Computed values

With MACE-MPA-0 (machine-learned potential), we obtain for BaSr2Zn3O6 [C2, #5] a polycrystalline shear modulus in the Voigt-Reuss-Hill approximation of 29.13 GPa, a Hill-averaged Young's modulus of 78.17 GPa, a ν (Hill average) of 0.342, a speed of sound (longitudinal, polycrystalline) of 4.879 km s⁻¹, a transverse sound velocity v_t of the polycrystalline aggregate of 2.392 km s⁻¹ and a Debye temperature Θ_D from the average sound velocity of 314.6 K. Calculations on Pd3Fe [Pm-3m, #221] (in the Co3Fe lattice) with PET-OMat-S (machine-learned potential) yield a polycrystalline shear modulus in the Voigt-Reuss-Hill approximation of 187.8 GPa, a Hill-averaged Young's modulus of 514.6 GPa, a C11 of 791.3 GPa, a C12 of 595.9 GPa, a C44 of 290.2 GPa and a ν (Hill average) of 0.370. Calculations on cubic strontium hafnate with PBEsol yield a polycrystalline shear modulus in the Voigt-Reuss-Hill approximation of 105.7 GPa, a Hill-averaged Young's modulus of 264.2 GPa, a C11 of 375.5 GPa, a C12 of 76.35 GPa and a C44 of 83.50 GPa. As measured, SrHfO3 (Pnma) has a Young's modulus of 219.8 GPa (polycrystal). As measured, SrHfO3 (orthorhombic perovskite, Pnma) has a shear modulus of 87.9 GPa (ceramic, 298 K, 91% dense, ultrasonic pulse-echo). With PET-OMat-S (machine-learned potential), we obtain for Y2GaN3 [I4/mmm, #139] (in the Y2InN3 lattice) a polycrystalline shear modulus in the Voigt-Reuss-Hill approximation of 83.32 GPa, a Hill-averaged Young's modulus of 195.2 GPa, a C11 of 246.2 GPa, a C12 of 12.93 GPa, a C13 of 60.24 GPa and a C33 of 142.5 GPa. With MACE-MPA-0 (machine-learned potential), we obtain for ScYAl2O6 [R3, #146] a polycrystalline shear modulus in the Voigt-Reuss-Hill approximation of 80.70 GPa, a Hill-averaged Young's modulus of 210.2 GPa, a C11 of 314.2 GPa, a C12 of 148.8 GPa, a C13 of 96.05 GPa and a C33 of 294.5 GPa. With PBE, we obtain for cassiterite (tin dioxide) a polycrystalline shear modulus in the Voigt-Reuss-Hill approximation of 76.90 GPa, a Hill-averaged Young's modulus of 197.3 GPa, a C11 of 182.6 GPa, a C12 of 128.3 GPa and a C13 of 109.1 GPa. When SnO2 (P42/mnm) is measured, the shear modulus is 101.8 GPa (rutile), the Young's modulus is 263 GPa (298 K), the C11 is 261.7 GPa (cassiterite (rutile structure), 298 K), the C12 is 177.2 GPa (single crystal) and the C13 is 155.5 GPa (cassiterite (rutile structure), 298 K). Calculations on CdHg5Te6 [C2] with MACE-MPA-0 (machine-learned potential) yield a polycrystalline shear modulus in the Voigt-Reuss-Hill approximation of 10.37 GPa, a Hill-averaged Young's modulus of 26.76 GPa, a ν (Hill average) of 0.290, a speed of sound (longitudinal, polycrystalline) of 2.122 km s⁻¹, a transverse sound velocity v_t of the polycrystalline aggregate of 1.155 km s⁻¹ and a Debye temperature Θ_D from the average sound velocity of 119.0 K. With PET-OMAD-S+D3(BJ) (machine-learned potential), we obtain for In3Al4P3As4 [R3m] a polycrystalline shear modulus in the Voigt-Reuss-Hill approximation of 32.44 GPa, a Hill-averaged Young's modulus of 84.44 GPa, a C11 of 120.3 GPa, a C12 of 49.33 GPa, a C13 of 41.38 GPa and a C33 of 133.5 GPa. Calculations on L12 Ni3Ge with CHGNet 0.3.0 (machine-learned potential) yield a polycrystalline shear modulus in the Voigt-Reuss-Hill approximation of 33.57 GPa, a Hill-averaged Young's modulus of 94.92 GPa, a C11 of 210.4 GPa, a C12 of 169.8 GPa, a C44 of 46.98 GPa and a ν (Hill average) of 0.414. Measurements on it find a C11 of 263 GPa (L12), a C12 of 143 GPa (single crystal) and a C44 of 103 GPa (single crystal). Calculations on Mg4Se3S [Pm-3m] with PBE yield a polycrystalline shear modulus in the Voigt-Reuss-Hill approximation of 43.87 GPa, a Hill-averaged Young's modulus of 107.2 GPa, a C11 of 120.5 GPa, a C12 of 35.89 GPa and a C44 of 44.96 GPa. Calculations on rubidium tin iodide (RbSnI3) [Pm-3m, #221] with r²SCAN yield a polycrystalline shear modulus in the Voigt-Reuss-Hill approximation of 8.14 GPa, a Hill-averaged Young's modulus of 21.11 GPa, a C11 of 41.88 GPa, a C12 of 4.96 GPa and a C44 of 4.36 GPa. Calculations on YScAlN3 [P3m1] with PBE yield a polycrystalline shear modulus in the Voigt-Reuss-Hill approximation of 109.6 GPa, a Hill-averaged Young's modulus of 275.7 GPa, a C11 of 348.9 GPa, a C12 of 126.5 GPa and a C13 of 86.79 GPa.